When tetragonal La2MgZnN (P4/mmm) is calculated with r2SCAN meta-GGA, the calculated band-gap energy is 0.00 eV.

We ran HSE06 hybrid DFT on triclinic Sc4Co (P-1) and found that its calculated band-gap energy is 0.00 eV.

We ran HSE06 hybrid DFT on trigonal BaCa2As2 (P-3m1) (with the lattice vectors of BaCa2P2) and found that its calculated band-gap energy is 2.07 eV.

When monoclinic ZrSnPtS6 (Cm) is calculated with HSE06+D3(BJ), the calculated band-gap energy is 1.79 eV.

We ran PBEsol+SOC on rhombohedral CuCrSe2 (copper chromium diselenide) (R3m) (at 15 GPa) and found that its calculated band-gap energy is 0.00 eV.

When hexagonal PdNi5 (P-6m2) is calculated with AM05+SOC, the calculated band-gap energy is 0.00 eV.

When Ag4CuGaAs (P4/mmm) is calculated with HSE06 hybrid DFT (remark: doubtful: it relaxed to a cell whose proportions differ from the given one's by over 8%), the calculated band-gap energy is 0.00 eV.

When tetragonal CoCu2In (P4/mmm) (with the lattice vectors of PdCu2In) is calculated with HSEsol, the calculated band-gap energy is 0.00 eV.

We ran HSE06 hybrid DFT on rhombohedral CaIn2P2 (R-3m) (with the lattice vectors of SrIn2P2) and found that its calculated band-gap energy is 0.83 eV.

When rhombohedral InGa4Sb5 (R3m) (at 6 GPa) is calculated with HSE12s, the calculated band-gap energy is 0.89 eV.

When antiperovskite Sr3NSb (Pm-3m) ((001) plane strained biaxially by -1%) is calculated with WC, the calculated band-gap energy is 0.18 eV. Measurements on unstrained Sr3NSb (Pm-3m) find a band gap of 1.15 eV (powder, diffuse reflectance).

When tetragonal GeSiC2 (P-4m2) (at 2.5 GPa) is calculated with HSE06 hybrid DFT, the calculated band-gap energy is 2.31 eV.

When tetragonal RbClF (I4/mmm) is calculated with r²SCAN+D4, the calculated band-gap energy is 3.36 eV.

We ran HSE06 hybrid DFT on tetragonal TaNbAu (P4/nmm) and found that its calculated band-gap energy is 0.00 eV.

When rhombohedral Mg2CdZn2O5 (R-3m) (+1.5% uniaxial deformation along [1-100]) is calculated with r2SCAN meta-GGA, the calculated band-gap energy is 2.03 eV.

We ran HSE06 hybrid DFT on monoclinic BaZrAsPO8 (Cm) ((001) plane strained biaxially by -0.8%) and found that its calculated band-gap energy is 6.00 eV.

When Pt2AgGa (P4/mmm) is calculated with mBEEF, the calculated band-gap energy is 0.00 eV.

When tetragonal Sr2CuInO3Se (P4/nmm) (with the lattice vectors of Sr2CuInO3S) is calculated with HSE06 hybrid DFT, the calculated band-gap energy is 1.93 eV. As measured, unstrained Sr2CuInO3Se (P4/nmm) has a band gap of 1.88 eV (powder, diffuse reflectance).

When tetragonal TiHfZr2 (P4/mmm) (with the lattice vectors of ScHfZr2) is calculated with DFT (PBEsol), the calculated band-gap energy is 0.00 eV.

We ran HSE06 hybrid DFT on orthorhombic NiIr3Co4 (C222) (remark: doubtful: the cell isn't fully relaxed) and found that its calculated band-gap energy is 0.00 eV.

When half-Heusler TiIrAs is calculated with HSE06 hybrid DFT, the calculated band-gap energy is 1.65 eV.

We ran HSE06 hybrid DFT on orthorhombic B3NP2 (Imm2) (+2.4% uniaxial deformation along [001]) and found that its calculated band-gap energy is 1.58 eV.

When CO2 (P42/mnm) (at 4 GPa) is calculated with rVV10, the calculated band-gap energy is 6.36 eV.

When orthorhombic Ga2Al2N3As (Cmm2) (with the lattice vectors of Ga2Al2N3P) is calculated with M11-L, the calculated band-gap energy is 0.40 eV.

We ran HSE06 hybrid DFT on orthorhombic BaZnO2 (barium zinc oxide) (Cmcm) ((010) in-plane biaxial strain of +2%, no out-of-plane cell relaxation) and found that its calculated band-gap energy is 3.69 eV.

We ran HSE06 hybrid DFT on hexagonal CsZnSb (P63/mmc) and found that its calculated band-gap energy is 1.08 eV.

We ran DD-r²SCANH on orthorhombic GeS2 (germanium(IV) sulfide) (Ibam) (with the lattice vectors of SiS2) and found that its calculated band-gap energy is 3.56 eV. As measured, unstrained GeS2 (amorphous, glass) has an optical gap of 3.2 eV (approximate).

We ran optB88-vdW on monoclinic SrGe (strontium monogermanide) (P21/m) and found that its calculated band-gap energy is 0.00 eV.

When cubic CsRbNaAlH6 (F-43m) ((001) plane strained biaxially by -0.5%) is calculated with SCAN, the calculated band-gap energy is 2.78 eV.

When monoclinic C6N4 (TCNE) (P21/c) (at 1 GPa) is calculated with HSEsol, the calculated band-gap energy is 2.86 eV.

We ran HSE06 hybrid DFT on alpha-elemental tin (+1.6% strain along the [001] axis, no transverse cell relaxation) and found that its calculated band-gap energy is 0.00 eV. In experiments on unstrained Sn (α, Fd-3m), the band gap is 0.0 eV (300 K).

When trigonal Cs3Br2I (P-3m1) is calculated with WC, the calculated band-gap energy is 3.98 eV.